{"formula": "In3WTe2", "sg": "I4/mmm", "xc": "HSE06", "remark": "without LO-TO splitting", "top zone-centre optical mode [cm-1]": 248}
{"formula": "monoclinic BaPdO3", "sg": "C2/m", "xc": "PBEsol", "calculated bandgap [eV]": 1.44}
{"formula": "triclinic In2SnTe5", "sg": "P1", "xc": "LDA", "V/N [Å³/atom]": 36.7}
{"formula": "hexagonal NbPtCu", "sg": "P-6m2", "xc": "BLYP", "mean density of states in a window of roughly ±0.2 eV centred on E_F [states/eV per atom]": 0.768, "mean Fermi velocity ⟨v_F⟩ [10⁵ m/s]": 4.557}
{"formula": "cubic Pd (palladium)", "sg": "Fm-3m", "xc": "PBEsol", "V/N [Å³/atom]": 14.6, "measured": "volume 14.71 Å³/atom (diffraction)"}
{"formula": "Al3P2As", "sg": "P3m1", "xc": "GFN1-xTB (tight binding)", "C44 [GPa]": 29.73, "VRH Poisson's ratio": 0.287, "empirical-model Hv [GPa]": 5.200, "polycrystalline longitudinal sound velocity [km/s]": 6.406, "aggregate shear-wave velocity V_S [km/s]": 3.501, "θ_D from the mean sound velocity [K]": 418.3}
{"formula": "XeF2", "sg": "I4/mmm", "case": "at 4 GPa", "xc": "HSE06+D3", "unit-cell parameter a [Å]": 3.984, "c [Å]": 6.920, "calculated density [g/cm^3]": 5.119, "average distance from each atom to its closest neighbor [Å]": 1.992, "shortest F–X distance (X in the first shell) [Å]": 1.992, "first-shell F bond distance (max.) [Å]": 1.992, "measured": "XeF2 (body-centered tetragonal, I4/mmm) at ambient pressure: a = 4.315, c = 6.995 Å; XeF2 (tetragonal, I4/mmm) at ambient pressure: density 4.32 g/cm³ (single crystal, from unit cell, X-ray and neutron diffraction)"}
{"formula": "cubic RbKO", "sg": "F-43m", "xc": "PBEsol", "min. optical phonon freq. at Γ (imag. as negative) [cm-1]": 130.5, "ε_∞ (isotropic average)": 3.401, "direction-averaged n(0)": 1.844, "birefringence (n_e − n_o)": 0.000}
{"formula": "hexagonal LaAuSn", "sg": "P6_3/mmc", "xc": "PBEsol", "calculated bandgap [eV]": 0.00}
{"formula": "rhombohedral Ni3Zn3Ge", "sg": "R-3m", "xc": "PBEsol", "G_Hill [GPa]": 46.73, "VRH-averaged elastic modulus E [GPa]": 126.9, "C11 [GPa]": 255.5, "C12 [GPa]": 119.2, "C13 [GPa]": 83.95, "C33 [GPa]": 255.9}
{"formula": "rhombohedral Hf3Ge3N8", "sg": "R-3m", "xc": "SevenNet-l3i5 (machine-learned potential)", "V/N [Å³/atom]": 11.9}
{"formula": "Ca3Ga3Ge2SbO14", "sg": "P321", "xc": "PBEsol", "V/N [Å³/atom]": 12.6}